Computed values

DFT-PBEsol gives ordered In0.75Al0.25As (space group Amm2, no. 38) (on the lattice of In3AlP4) a calculated lowest direct band-gap energy E_dir of 0.628 eV.

GW (G0W0 from r²SCAN) predicts that ScZn3InO6 (space group R3m) has a calculated lowest direct band-gap energy E_dir of 3.066 eV.

DFT (LDA) predicts that WMo3SSe7 (space group P3m1, no. 156) (at 6 GPa) has a calculated lowest direct band-gap energy E_dir of 1.069 eV.

PBE0+SOC predicts that GaAlB2Sb4 (space group Pmm2, no. 25) (+2% biaxial strain in the (001) plane) has a calculated lowest direct band-gap energy E_dir of 0.947 eV, an energy relative to the unstrained structure of 7.796 meV/atom and a mean in-plane normal stress in the tension-positive convention of 2.625 GPa.

DFT-r2SCAN predicts that In2Ga4PSb5 (space group P3m1, no. 156) (on the lattice of In2Ga4PAs5) (remark: doubtful: the gap is so narrow that the bands may be crossed or inverted) has a calculated lowest direct band-gap energy E_dir of 0.030 eV.

DFT (LDA) predicts that CdPb2I6 (space group C2/m) (on the lattice of MgPb2I6) has a calculated lowest direct band-gap energy E_dir of 2.233 eV.

DFT-HSE06 predicts that Sr6S5 (space group C2/m, no. 12) (on the lattice of Ca6S5) has a calculated lowest direct band-gap energy E_dir of 0.428 eV.

DD-RSH-CAM predicts that MgCdSSe (space group R3m, no. 160) (-1.5% biaxial strain in the (0001) plane) has a calculated lowest direct band-gap energy E_dir of 2.765 eV.

DFT-HSE06 gives Mg2SnSiN4 (space group I-42m, no. 121) (-4.5% uniaxial strain along [100]) a calculated lowest direct band-gap energy E_dir of 3.223 eV.

B1WC predicts that InAlO3 (space group R-3) (on the lattice of GaAlO3) has a calculated lowest direct band-gap energy E_dir of 5.413 eV.

DFT-HSE06 predicts that In2Al4P3As3 (space group P3m1, no. 156) has a calculated lowest direct band-gap energy E_dir of 2.313 eV.

optB88-vdW predicts that RbSbO2 (space group C2/c, no. 15) has a calculated lowest direct band-gap energy E_dir of 2.229 eV.

DFT-HSE06 predicts that Au2InAlS2Se2 (space group C2, no. 5) (-1% biaxial strain in the (010) plane) has a calculated lowest direct band-gap energy E_dir of 2.785 eV.

TASK gives CsRbCaCl4 (space group I4mm) (+2.4% biaxial strain in the (001) plane) a calculated lowest direct band-gap energy E_dir of 7.475 eV.

DFT (LDA) gives SnZnSe2 (space group R3m, no. 160) (on the lattice of SnZnS2) a calculated lowest direct band-gap energy E_dir of 0.408 eV.

HISS gives Ag3PS4 (space group I-42m, no. 121) a calculated lowest direct band-gap energy E_dir of 3.008 eV. Experiment gives Ag3PS4 (Pmn21) an optical gap of 2.43 eV (at room temperature, by diffuse reflectance).

DFT-HSE06 gives B2PSb (space group R3m, no. 160) a calculated lowest direct band-gap energy E_dir of 1.720 eV.

DFT-HSE06 gives SiC (space group P42/mnm) a calculated lowest direct band-gap energy E_dir of 3.862 eV. As measured, SiC (3C, F-43m) has a smallest direct gap of 5.8 eV (X5v-X1c critical point transition, assigned with band calculation, reflectivity).

DFT-PBEsol gives Ba3Mg2Cu2P4 (space group P-3m1, no. 164) (remark: doubtful: the gap is so narrow that the bands may be crossed or inverted) a calculated lowest direct band-gap energy E_dir of 0.758 eV.

optB88-vdW gives Rb2NaInBr4 (space group P2/m, no. 10) a calculated lowest direct band-gap energy E_dir of 3.010 eV.

GW (G0W0 from r²SCAN) gives In2SeS (space group P2/m) a calculated lowest direct band-gap energy E_dir of 2.492 eV.

DD-RSH-CAM predicts that Ga2SSe2 (space group Cm, no. 8) has a calculated lowest direct band-gap energy E_dir of 2.075 eV.

DD-RSH-CAM gives AgHgBiF6 (space group P3, no. 143) a calculated lowest direct band-gap energy E_dir of 6.088 eV.

DFT-r2SCAN predicts that AgYSSe (space group R3m, no. 160) has a calculated lowest direct band-gap energy E_dir of 2.539 eV.

DFT (LDA) predicts that InSe (space group Pnnm, no. 58) has a calculated lowest direct band-gap energy E_dir of 1.130 eV. Experiment gives InSe (layered) a smallest direct gap of 1.42 eV (optical).

PBEsol+D3 gives trigonal Se (space group P3121) (at 4 GPa) a calculated lowest direct band-gap energy E_dir of 0.305 eV. When Se (P3221) at ambient pressure is measured, the smallest direct gap is 1.95 eV (at an unstated temperature).

SCAN gives LiHfRhSi (space group F-43m) a calculated lowest direct band-gap energy E_dir of 2.374 eV.

DFT-HSE06 predicts that ScNaTe2 (space group P-421m, no. 113) has a calculated lowest direct band-gap energy E_dir of 1.345 eV.

r²SCAN0 predicts that ZnGa2STe2Se (space group P1) (-0.8% biaxial strain in the (100) plane) has a calculated lowest direct band-gap energy E_dir of 2.756 eV.

DFT-HSE06 gives GePb2Si2C4Sn (space group P1, no. 1) (+1% uniaxial strain along [001], other dimensions held) a calculated lowest direct band-gap energy E_dir of 1.219 eV, an energy relative to the unstrained structure of 1.327 meV/atom and a uniaxial tensile stress (negative in compression) of 2.631 GPa.

r²SCANh+SOC gives BaCaBeSb2 (space group Cmc21) (at 2 GPa) a calculated lowest direct band-gap energy E_dir of 0.845 eV.

DFT-r2SCAN gives Ga5AlP4Sb2 (space group Pmm2, no. 25) a calculated lowest direct band-gap energy E_dir of 0.728 eV.